Simulation summary

Compound  Space group  Case  Functional  Remark  Calculated band gap [eV]  lab value
Na2(NH3)H2  Cm, No. 8  -  HSE  -  4.2  -
TlCrCl3  C2/c  -  HSE  -  3.1  -
Li3HoBr6  C2/m  -  r2SCAN+rVV10  4f levels left out  4.6  -
NiZrS2  Pnma, No. 62  -  HSE  -  0.5  -
EuCuScTe3  Cmcm, No. 63  -  HSE  -  0.8  -
BaCdCl4  I4_1/a, No. 88  -  HSE  -  5.5  -
ThFe2Ge2  I4/mmm, No. 139  no spin  r²SCAN  -  0.0  -
Cs2PbSnI6  R3, No. 146  -  HSE  -  3.3  CsPb0.5Sn0.5I3 (alloy, Pnma): band gap = 1.34 eV (film, optical absorption)
ordered Hg0.8Cd0.2S  C2, No. 5  -  DD-RSH-CAM with spin-orbit coupling  -  2.7  -
LuHf2TaO8  Cmc21  start: r²SCAN  GW (G0W0 from r2SCAN)  -  6.1  -
ZnNi2F6  P4_2/mnm, No. 136  -  HSE  -  6.0  -
BaHgO2  R-3m, No. 166  -  HSE06 with spin-orbit coupling  -  4.0  -
Sc2GeF8  Cc  -  r2SCAN+rVV10  -  4.3  -
NiMn2TeO6  P2_1/c, No. 14  -  r2SCAN+U  -  2.0  -
Sr2OI2  Ibam, No. 72  -  r²SCAN  -  3.8  -
Ta4VB4  C2/m, No. 12  -  GGA-PBE  -  0.0  -
Mn6Fe3NiGa2  I-4m2, No. 119  -  r²SCAN  -  0.0  -
LiNbO3-type ZnSnO3  R3c  -  HSE  -  3.2  band gap = 3.4 eV
iron pyrite (FeS2)  -  no spin  r²SCAN  -  0.9  -
TlPb2F5  I4/mcm  -  HSE  -  5.3  -
PtRuTe4  P2/m  -  HSE  -  0.0  -
AlTaO4  Cmmm  -  HSE  -  3.5  -
Sr2FeH5  I4/mmm, No. 139  -  HSE  -  0.0  -
Ni2SiP  P212121  -  GGA-PBE  -  0.0  -